[DFT (PBEsol)] Cs₂AgInCl₆ (caesium silver indium chloride) [P4/mmm]: density ρ = 4.086 g/cm³, mean NN distance = 2.736 Å, lattice constant a = 5.183 Å, lattice parameter c = 10.61 Å, average In-site bond length (6 nearest neighbors) = 2.548 Å
[DFT (r2SCAN)] NaLaZr2O6 [Pmma], Pmma order with 67% unlike pairs: density ρ = 5.392 g/cm³, mean NN distance = 2.158 Å, lattice constant a = 8.088 Å, unit cell dimension b = 5.807 Å, lattice parameter c = 5.775 Å
[DFT (PBE)] BaMn₂As₂ (barium manganese arsenide) [I4/mmm] (remark: not the ground state): density ρ = 6.434 g/cm³, mean NN distance = 2.608 Å, lattice constant a = 3.897 Å, lattice parameter c = 13.49 Å, average Mn-site bond length (8 nearest neighbors) = 2.586 Å; vs measured: a = 4.154, c = 13.415 Å (tetragonal ThCr2Si2-type, 10 K, neutron powder diffraction)
[DFT (PBEsol)] TaZrSe₂Te₂ [P2/m]: density ρ = 7.580 g/cm³, mean NN distance = 2.677 Å, lattice constant a = 6.338 Å, unit cell dimension b = 3.608 Å, lattice parameter c = 6.568 Å, conventional unit-cell parameter β = 91.71 deg
[DFT (PBEsol)] Mg6SeTe5 [Cm]: density ρ = 3.724 g/cm³, mean NN distance = 2.699 Å, lattice constant a = 7.778 Å, unit cell dimension b = 13.48 Å, lattice parameter c = 7.778 Å, conventional unit-cell parameter β = 109.4 deg
[DFT (PBEsol)] MgZnTe2 [P3m1]: density ρ = 4.676 g/cm³, mean NN distance = 2.672 Å, lattice constant a = 4.401 Å, lattice parameter c = 7.301 Å, average Mg-site bond length (4 nearest neighbors) = 2.757 Å
[DFT (r2SCAN)] Hg₂PbSeTe₂ [Imm2]: density ρ = 7.023 g/cm³, mean NN distance = 2.827 Å, lattice constant a = 4.618 Å, unit cell dimension b = 4.757 Å, lattice parameter c = 20.29 Å, average Hg-site bond length (4 nearest neighbors) = 2.819 Å
[rVV10] tetradymite-type Bi₂Se₂Te: density ρ = 7.326 g/cm³, mean NN distance = 3.004 Å, lattice constant a = 4.329 Å, lattice parameter c = 29.47 Å, average Bi-site bond length (6 nearest neighbors) = 3.114 Å; vs measured: density = 7.94 g/cm³ (tetradymite structure, from X-ray cell), a = 4.218, c = 29.24 Å (tetradymite type)
[DFT (PBE)] Ge₃Sn [Cm]: density ρ = 5.206 g/cm³, mean NN distance = 2.551 Å, lattice constant a = 15.65 Å, unit cell dimension b = 4.232 Å, lattice parameter c = 7.316 Å, conventional unit-cell parameter β = 117.6 deg
[DFT (PBEsol)] B1 cerium monocarbide: density ρ = 7.512 g/cm³, mean NN distance = 2.562 Å, lattice constant a = 5.124 Å, average C-site bond length (6 nearest neighbors) = 2.562 Å; vs measured: a = 5.13 Å (NaCl type); CeC (phase not stated): density = 7.483 g/cm³ (X-ray)
[DFT (r2SCAN)] Ti₂MgSrO₆ [I4mm]: density ρ = 3.978 g/cm³, mean NN distance = 1.939 Å, lattice constant a = 5.350 Å, lattice parameter c = 8.856 Å, average Mg-site bond length (12 nearest neighbors) = 2.669 Å
[DFT (PBEsol)] AlSb [F-43m]: density ρ = 4.236 g/cm³, mean NN distance = 2.665 Å, lattice constant a = 6.156 Å, smallest separation between any aluminum atom and another atom = 2.665 Å; vs measured: density = 4.26 g/cm³ (cubic, 298 K), a = 6.138 Å (zincblende, 300 K)
[DFT (PBEsol)] NbVO₄ [Cmmm]: density ρ = 5.346 g/cm³, mean NN distance = 1.970 Å, lattice constant a = 6.568 Å, unit cell dimension b = 6.662 Å, lattice parameter c = 2.951 Å, average V-site bond length (6 nearest neighbors) = 1.964 Å
[DFT (PBE)] Ti [Fm-3m]: density ρ = 4.572 g/cm³, mean NN distance = 2.908 Å, lattice constant a = 4.112 Å, average Ti-site bond length (12 nearest neighbors) = 2.908 Å; vs measured: Ti (fcc, Fm-3m): a = 4.02 Å (film, nanostructure, nanocrystalline, initial growth stage, ion-beam sputtered); Ti (α, hcp, P63/mmc): density = 4.51 g/cm³ (293 K)
[DFT (PBE)] rock-salt cadmium(II) sulfide: density ρ = 5.754 g/cm³, mean NN distance = 2.752 Å, lattice constant a = 5.504 Å, average Cd-site bond length (6 nearest neighbors) = 2.752 Å; vs measured: a = 5.464 Å (powder); CdS (greenockite, hexagonal, P63mc): density = 4.82 g/cm³
[DFT (PBEsol)] In₃AlO₆ [R3]: density ρ = 6.710 g/cm³, mean NN distance = 1.996 Å, lattice constant a = 5.337 Å, lattice parameter c = 14.07 Å, average In-site bond length (6 nearest neighbors) = 2.194 Å
[DFT (PBEsol)] AlInN₂ [R3̄m]: density ρ = 6.767 g/cm³, mean NN distance = 2.139 Å, lattice constant a = 3.075 Å, lattice parameter c = 15.27 Å, average N-site bond length (6 nearest neighbors) = 2.188 Å
[DFT (PBE)] CoRh [P4/mmm]: density ρ = 10.58 g/cm³, mean NN distance = 2.605 Å
[DFT (PBE)] InBPSb [Pmm2]: density ρ = 5.249 g/cm³, mean NN distance = 2.223 Å, lattice constant a = 3.264 Å, unit cell dimension b = 4.020 Å, lattice parameter c = 6.711 Å, average B-site bond length (4 nearest neighbors) = 2.168 Å
[DFT (PBEsol)] half-Heusler MgCuBi [F-43m], +0.75% biaxial strain in the (110) plane: density ρ = 7.684 g/cm³, mean NN distance = 2.744 Å, smallest first-neighbour distance of bismuth = 2.744 Å, longest Bi–neighbour distance in the first coordination sphere = 2.760 Å, (110) out-of-plane strain = -0.601 %
[DFT (PBEsol)] B20 CoSi [P213], +3.6% biaxial strain in the (001) plane: density ρ = 6.543 g/cm³, mean NN distance = 2.280 Å, smallest first-neighbour distance of cobalt = 2.280 Å, longest Co–neighbour distance in the first coordination sphere = 2.765 Å, (001) out-of-plane strain = -2.467 %; vs measured: unstrained CoSi (FeSi type, P213): density = 6.592 g/cm³ (X-ray)
[rev-vdW-DF2] SnWTe₄ [P3m1]: density ρ = 7.892 g/cm³, mean NN distance = 2.883 Å, lattice constant a = 3.755 Å, lattice parameter c = 14.01 Å, average Te-site bond length (3 nearest neighbors) = 2.884 Å
[DFT (PBE)] Y₂Si₃As₄O₃ [P4̄2₁m]: density ρ = 4.182 g/cm³, mean NN distance = 2.066 Å, lattice constant a = 9.494 Å, lattice parameter c = 5.372 Å, average As-site bond length (2 nearest neighbors) = 2.333 Å
[DFT (PBE)] CdSnSeTe [Pmm2]: density ρ = 4.856 g/cm³, mean NN distance = 2.813 Å, lattice constant a = 4.502 Å, unit cell dimension b = 4.991 Å, lattice parameter c = 6.661 Å, average Sn-site bond length (4 nearest neighbors) = 3.011 Å
[DFT (PBE)] NiCoSi [F4̄3m]: density ρ = 6.280 g/cm³, mean NN distance = 2.322 Å, lattice constant a = 5.362 Å, average Co-site bond length (4 nearest neighbors) = 2.322 Å
[DFT (PBEsol)] Hf3Ta2Al3 [P63/mcm]: density ρ = 11.03 g/cm³, mean NN distance = 2.757 Å, lattice constant a = 7.960 Å, lattice parameter c = 5.370 Å, average Ta-site bond length (8 nearest neighbors) = 2.752 Å
[DFT (PBE)] Ti₂SrCaO₆ [Pmm2]: density ρ = 4.324 g/cm³, mean NN distance = 2.012 Å, lattice constant a = 3.878 Å, unit cell dimension b = 7.755 Å, lattice parameter c = 4.078 Å, average Ca-site bond length (12 nearest neighbors) = 2.807 Å
[DFT (PBEsol)] spinel copper(II) gallate: density ρ = 6.131 g/cm³, mean NN distance = 1.973 Å, lattice constant a = 8.332 Å, average Ga-site bond length (6 nearest neighbors) = 1.994 Å; vs measured: density = 6.17 g/cm³ (spinel, X-ray density), a = 8.304 Å (spinel)
[DFT (PBEsol)] Al₂O₃ (aluminium oxide) [P4̄m2]: density ρ = 3.314 g/cm³, mean NN distance = 1.941 Å, lattice constant a = 3.289 Å, lattice parameter c = 4.722 Å, average Al-site bond length (6 nearest neighbors) = 1.984 Å; vs measured: Al2O3 (R-3c): density = 3.98 g/cm³ (ceramic, sintered)
[DFT (PBE)] ScTlTe₂ [R3̄m]: density ρ = 6.511 g/cm³, mean NN distance = 3.089 Å, lattice constant a = 4.272 Å, lattice parameter c = 24.43 Å, average Sc-site bond length (6 nearest neighbors) = 2.966 Å; vs measured: a = 4.213, c = 24.099 Å (powder)
[DFT (PBE)] Cd₂SnSe₃ [I4/mmm]: density ρ = 6.462 g/cm³, mean NN distance = 2.854 Å, lattice constant a = 4.141 Å, lattice parameter c = 17.40 Å, average Se-site bond length (6 nearest neighbors) = 2.919 Å
[DFT (PBEsol)] zinc-blende gallium(III) antimonide [F4̄3m]: density ρ = 5.569 g/cm³, mean NN distance = 2.647 Å, lattice constant a = 6.112 Å, average Sb-site bond length (4 nearest neighbors) = 2.647 Å; vs measured: density = 5.619 g/cm³ (single crystal, 293 K), a = 6.1 Å (300 K)